TlAsO2(0 1 0) slab [Cc]
functional: band alignment in G0W0 (on r2SCAN's bands)
remark: a learned potential puts a cut that couldn't be used 0.06 J/m² lower
IP (G0W0): 6.55 eV
depth of the G0W0 quasiparticle conduction band edge below the vacuum level: 2.77 eV
G0W0 valence band offset (hole barrier) from GaAs at the most stable surface: 0.81 eV
lower of the electron and hole barriers from GaAs (G0W0): 0.81 eV
G0W0 conduction band offset relative to GaAs for the most stable surface: 1.39 eV

BaPtSi3(1 0 3) slab [I4mm]
functional: r²SCAN
specific surface energy: 0.9 J/m²

B2 NiGa
functional: r²SCAN
ΔH_f: -0.4 eV atom⁻¹
experiment: formation enthalpy -89.81 kJ/mol (powder, 298 K, direct synthesis calorimetry)

BiIn7As8S32 [I-4]
functional: HSEsol
calculated bandgap: 2.1 eV

NbMoB3 [Cmcm]
functional: r²SCAN
total magnetic moment per atom: 0.0 μB per atom

LaIn4 [Imma], (100) surface
functional: r²SCAN
electron work function: 3.7 eV

BaAg3Zn2(0 1 0) slab [Cmcm]
functional: r2SCAN+rVV10
specific surface energy: 1.0 J/m²

Rh2ZnAl [P4/mmm]
functional: r²SCAN
B_0: 207 GPa

LiLa2FeO6 [R-3]
functional: r2SCAN+U
maximum magnetic moment on an individual atom: 2.65 μB
magnetization: 0.00 T
energy by which FM order is favored over the best competing order: -9 meV per magnetic atom

CaZnBi2(0 0 1) slab [I4/mmm]
functional: r²SCAN
specific surface energy: 0.7 J/m²

magnesium germanium phosphide [I-42d]
functional: DD-RSH-CAM with spin-orbit coupling
calculated energy by which the lowest direct gap exceeds the band gap with the DD-RSH-CAM functional: 0.00 eV

LuScRh2(2 1 1) slab [Fm-3m]
functional: r²SCAN
specific surface energy: 1.8 J/m²

Cs2AgBiF6 [Fm-3m]
functional: optB86b-vdW
total magnetic moment per atom: 0.0 μB per atom

huntite-type YAB
functional: r²SCAN
ΔH_f: -3.1 eV atom⁻¹

Hf24ZrSi7O64 [P-42m]
functional: HSE06
calculated band gap with SOC: 6.26 eV

LuBiO4 [P4/nbm], interstitial O
functional: the study of a defect (r2SCAN, against HSE06's band edges)
formation energy of the defect with the Fermi level at mid-gap, under growth conditions that favour it: 1.99 eV
interstitial formation energy at mid-gap (elemental reference): 1.81 eV

La4Bi2Te [I4/mmm]
functional: r2SCAN+rVV10
density: 7.56 g/cm3
decomposition energy (negative if stable): 17 meV/atom
atomisation energy per atom: 4.80 eV atom⁻¹
DOS(E_F): 0.64 per eV per atom

Cs3NbCl8 [P6_3mc]
functional: r2SCAN+rVV10
B_0: 14 GPa

Zr3O [R-3c], (10-10) surface
functional: r2SCAN+rVV10
specific surface energy: 2.2 J/m²

La5TcSn2 [Ibam]
functional: r2SCAN+rVV10
maximum magnetic moment on an individual atom: 0.21 μB
magnetization: 0.00 T
spin polarization ratio at the Fermi energy (absolute value): 0.00 %

Al7VW12O48 [P1]
functional: r²SCAN
density: 5.05 g/cm3
decomposition energy (negative if stable): 16 meV/atom
atomisation energy per atom: 6.42 eV atom⁻¹

MnNi5 [Cmmm]
functional: r²SCAN
total magnetic moment per atom: 1.2 μB per atom

VSi31O64 [C2]
functional: HSE06
calculated bandgap: 3.1 eV

Bi7Ta3O18 [C2/m]
functional: r²SCAN
ΔH_f: -2.0 eV atom⁻¹